Simulation summary

hybrid DFT (HSE06) gives ordered Mg0.4Zn0.6Se (I-4m2, tetragonal) a calculated band gap of 2.84 eV. DFT (r2SCAN) gives ZnMnAl4Se8 (P-4, tetragonal) a rigidity modulus of 24 GPa and a Young's modulus (Y) of 61 GPa. RPA, on RPBE's structures gives the (001) surface of Zr9O2N4 (C2/m) (sites: 2) a CO adsorption energy E_ads calculated within the random-phase approximation (RPA) of -1.36 eV. DD-r2SCANH with spin-orbit coupling gives LiBeAs (P4/nmm, tetragonal) a bandgap difference (lowest direct − fundamental, DD-r2SCANH) of 0.33 eV. DFT (r2SCAN) predicts that LaSb3Se6(100) (P21/m, monoclinic) has an E_surf of 0.14 J/m². band alignment in G0W0 (on r2SCAN's bands) gives the (0001) surface of CdTc2O8 (P-3m1) an E_vac − E_VBM at the G0W0 level of 10.35 eV and a G0W0 electron affinity of the most stable surface of 4.30 eV. r2SCAN+DMFT at 600 K gives VO (vanadium monoxide) (Pmmn, orthorhombic) (double counting: following, kelvin: 600) a proportion of states on the magnetic ions at the poorer edge of the DMFT band gap, defined as 0 if the gap is absent or set by a broad band of 92 %. DFT (r2SCAN) gives Sr3Ga3Ge2TaO14 (P321, trigonal) a calculated band gap of 4.28 eV. DFT (r2SCAN) predicts that Zr3CTe (Cmcm, orthorhombic) has a mean atomic volume of 18.9 Å³ per atom. hybrid DFT (HSE06) gives In18Mo2TeO36 (P-3, trigonal) a calculated band gap of 3.43 eV. When Y2Mo3O12 (phase not stated) is measured, the optical gap is 4.1 eV (undoped, sol-gel sample, absorbs water, optical absorption). DD-r2SCANH with spin-orbit coupling predicts that Y2Mo3O12 (yttrium molybdate) (C2/c, monoclinic) has a calculated band gap of 5.62 eV. HSE06+D3 gives BiGeTe3 (P-31m, trigonal) a total magnetic moment per atom of 0.00 μB per atom. Experimentally, Y2Mo4O15 (P21/c) has a volume of 15.79 Å³/atom (293 K, diffraction). DFT (r2SCAN) predicts that Y2Mo4O15 (P21/c, monoclinic) has a mean atomic volume of 15.9 Å³ per atom. HSE06 with independent particles gives RuSi15C16 (Cm, monoclinic) (wavelength: 450) an electronic dielectric constant ε_∞ (HSE06, IPA) of 7.09. DFT (r2SCAN) predicts that the (102) surface of VFeSi (P-62m) has an E_surf of 2.22 J/m². DFT (r2SCAN) predicts that V15CoC8 (Cm) has a ρ of 5.97 g/cc, an E_compound − E_competing phases of 68 meV/atom, an atomisation energy per atom of 6.14 eV/atom and a density of states at the Fermi level of 0.46 per eV per atom. DFT (r2SCAN) gives Ta3WC2 (P-3m1, trigonal) a heat of formation of -0.53 eV/atom. DFT (r2SCAN) gives In9As8N (P1, triclinic) a total magnetic moment per atom of 0.00 μB per atom. RPA, on RPBE's structures predicts that the (0001) surface of Zr3GaC2 (P63/mmc) (sites: 1) has a hydrogen adsorption energy in the random phase approximation of -1.35 eV. hybrid DFT (HSE06) gives Sr2RhO3 (Immm, orthorhombic) a calculated minimum direct band gap of 1.41 eV. DFT (r2SCAN) predicts that ordered Ga1.875Al0.125TeSe4(100) (I-4, tetragonal) has an E_surf of 0.24 J/m². r2SCAN+rVV10 predicts that Bi4Sb2Se9 (P-3m1, trigonal) has a calculated minimum direct band gap of 0.38 eV. hybrid DFT (HSE06) gives Ge2Cl3F (P-1, triclinic) a calculated band gap of 4.35 eV. DFT (r2SCAN) predicts that wurtsalt ZnZrN2 (P3m1) has a rigidity modulus of 89 GPa and a Young's modulus (Y) of 231 GPa.